DFT results

According to PET-OMat-S (machine-learned potential), L21 MnRh2Sn has a polycrystalline shear modulus in the Voigt-Reuss-Hill approximation of 33.75 GPa, a polycrystalline Young's modulus (Hill) of 94.87 GPa, a stiffness matrix element C11 of 171.7 GPa, a stiffness matrix element C12 of 164.4 GPa, a stiffness matrix element C44 of 95.85 GPa and a Poisson's ratio ν_H in the Hill approximation of 0.405.
According to SevenNet-l3i5 (machine-learned potential), ScInO3 (space group R-3c) has a mean atomic volume of 12.8 Å³/atom.
At the PW91 level, a 2D sheet of CdF2 (cadmium difluoride) shows an EA of 5.00 eV.
According to DFT (PBEsol), Ga5Al3N8 (space group Cm) (-0.75% uniaxial strain along [001]) has a distance from nitrogen to the furthest atom in its first coordination sphere of 1.956 Å and an avg. transverse strain ε_T of 0.185 %.
According to DFT (PBEsol), stannite-type CoCu2S4Si (biaxial ε_∥ = +0.8%, (001) plane) has a calculated bandgap of 0.00 eV.
According to LAK, Ti (space group Im-3m) has a mean atomic volume of 18.8 Å³/atom. In experiments on it, the volume is 17.68 Å³/atom (298 K, diffraction).
At the DFT (PBE) level, LaScO3 (lanthanum scandium oxide) (space group P2/m) shows a lattice constant a of 6.043 Å, a cell parameter along the b axis of 3.761 Å, a unit-cell parameter c of 6.335 Å, a ρ of 5.358 g/cm3, an average nearest-neighbor distance of 2.198 Å and a conventional unit-cell parameter β of 93.32 °. When LaScO3 (perovskite, Pnma) is measured, the density is 5.786 g/cm³ (from unit-cell volume).
According to DFT-LDA, Rh (elemental rhodium) has a density of electronic states g(E) within roughly 0.2 eV on either side of the Fermi level of 1.327 states/eV per atom and a mean carrier speed at the Fermi energy of 6.058 10⁵ m/s.